Calculations on GaScB2N4 (Cm) with DFT (LDA) (remark: doubtful: it includes the strain energy of another functional's geometry) yield a formation energy per atom of -0.9 eV atom⁻¹. Calculations on the lead mercury telluride PbHgTe2 (R-3m) with DFT (LDA) yield a V/N of 29 Å³ per atom. With EAM (force field), we obtain for Co2Pt2PdNi intermetallic (C2/m) (-1% biaxial strain in the (001) plane) a V/N of 13 Å³ per atom. With DFT-r2SCAN, we obtain for W3TaGeSi7 (Imm2) (remark: doubtful: it includes the strain energy of another functional's geometry) a formation energy per atom of -0.3 eV atom⁻¹. With DFT-r2SCAN, we obtain for LaFePtSi2 (I-4m2) (remark: doubtful: it includes the strain energy of another functional's geometry) a formation energy per atom of -0.8 eV atom⁻¹. With DFT-PBE, we obtain for LaSi2TaO8 (I-4m2) a formation energy per atom of -2.8 eV atom⁻¹. With DFT-PBEsol, we obtain for the tantalum molybdenum nitride TaMoN2 (Imm2) (+2.4% uniaxial strain along [010]) a maximum distance from Ta to its first-shell neighbors of 2.220 Å and a mean ε_trans of -0.582 %. With DFT-PBEsol, we obtain for LiNiO2 (P4/mmm) (on the lattice of LiTiO2) (remark: doubtful) a net magnetic moment μ of 0.1 μ_B/atom. With DFT-PBEsol, we obtain for LiCu4BiO4 (C2) (-1.5% biaxial strain in the (001) plane, other dimensions held) a hole effective mass m_h* harmonically averaged over directions of 1.552 m_0, a strain energy of 3.009 meV per atom and a mean in-plane normal stress in the tension-positive convention of -2.117 GPa. With SevenNet-l3i5 (machine-learned potential), we obtain for GeSi11 (P3m1) a V/N of 21 Å³ per atom. With DFT-PBE, we obtain for fcc nickel an elastic stiffness constant C12 of 157.7 GPa, an elastic stiffness constant C44 of 132.2 GPa and a maximum local spin moment of 0.706 μ_B. As measured, it has a C12 of 155 GPa (single crystal, mean of published measurements), a C44 of 118.5 GPa (single crystal, 298 K, demagnetised) and an ordered moment of 0.62 μB (for Ni, neutron scattering). Calculations on a freestanding sheet of ordered HfSe1.5Te0.5 (+0.8% biaxial strain in its plane) with DFT-PBEsol yield a calculated E_g of 0.0 eV.